Q: What does PBEsol give for ilmenite-type ZnGeO$_3$ (+1.2% biaxial strain parallel to (0001))?
A: The low-frequency dielectric constant is 16.2.

Task: estimate the r2SCAN result for CsNa2LaCl6 (R3).
Answer: low-frequency dielectric constant 6.1

Task: estimate the r2SCAN result for Li2 O4 Sb1 Tl1 (No. 121) (lattice fixed to that of Li$_2$TlAsO$_4$).
Answer: low-frequency dielectric constant 13.3

Task: estimate the PBEsol result for ordered Mg$_{0.6}$Zn$_{0.4}$S (No. 119).
Answer: low-frequency dielectric constant 7.6

Task: estimate the PBEsol result for Ca1 Mg2 S3 (No. 12).
Answer: low-frequency dielectric constant 14.1

Experiment gives Ge3N4 (phase not stated) a static permittivity of 6.5 (film).
Task: estimate the PBEsol result for β-Ge$_3$N$_4$ (+3.6% [1$\bar{1}$00]/[11$\bar{2}$0] shear strain).
Answer: low-frequency dielectric constant 10.3

Q: What does PBEsol give for Cs5H3F2 (C2/m) (-2.4% biaxial strain in the (001) plane)?
A: The low-frequency dielectric constant is 9.4.

Q: What does PBEsol give for Ag1 Br1 K2 O1 (No. 123)?
A: The low-frequency dielectric constant is 7.9.

Q: What does PBEsol give for Ba1 La2 Se5 Zn1 (No. 140) (remark: doubtful)?
A: The low-frequency dielectric constant is 22.6.

Task: estimate the r2SCAN result for Li2CdI4 (P-42m).
Answer: low-frequency dielectric constant 5.6

Task: estimate the r2SCAN+D4 result for Cd1 H5 K1 Na2 (No. 71).
Answer: low-frequency dielectric constant 14.2

Q: What does r2SCAN give for Cd2 Mg1 S3 (No. 164) (+3% biaxial strain parallel to (0001))?
A: The low-frequency dielectric constant is 29.8.

Q: What does r2SCAN+D3(BJ) give for F6 Ra1 Sn1 (No. 148) (at 12 GPa)?
A: The low-frequency dielectric constant is 6.6.

Task: estimate the PBEsol result for C1 Ga4 N2 O1 (No. 121).
Answer: low-frequency dielectric constant 12.1

Measurements on Ge1 O2 (P42/mnm) find a static permittivity of 14.5 (single crystal, in the basal plane, infrared reflectance).
Task: estimate the PBEsol result for Ge1 O2 (No. 14).
Answer: low-frequency dielectric constant 5.6

Q: What does LDA give for Cl2 H1 Tl1 (No. 166)?
A: The low-frequency dielectric constant is 14.5.

Q: What does r2SCAN+D3(BJ)-ATM give for ScCd2BiO6 (R3)?
A: The low-frequency dielectric constant is 18.1.

Task: estimate the r2SCAN+D3(BJ)-ATM result for K2CdTiO4 (I-4).
Answer: low-frequency dielectric constant 11.2

Task: estimate the PBEsol result for Be2CdZn2S5 (R3m) (at 4 GPa).
Answer: low-frequency dielectric constant 8.5

Task: estimate the r2SCAN+D3(BJ)-ATM result for BaHSI (P63mc).
Answer: low-frequency dielectric constant 6.4

Q: What does r2SCAN+D3(BJ) give for LiHfIrSn (F-43m)?
A: The low-frequency dielectric constant is 24.7.

As measured, NH4Br (solid, Pm-3m) has a static permittivity of 7.1 (293 K, at 1 MHz).
Q: What does PBEsol give for NH4Br (Imm2) (remark: doubtful: two programs disagree under PBEsol)?
A: The low-frequency dielectric constant is 6.7.

Task: estimate the PBEsol result for In1 O8 Sc1 W2 (No. 164) (at 2 GPa).
Answer: low-frequency dielectric constant 14.2

Task: estimate the PBEsol result for anticotunnite Li$_2$S (-1% biaxial strain parallel to (100)).
Answer: low-frequency dielectric constant 13.0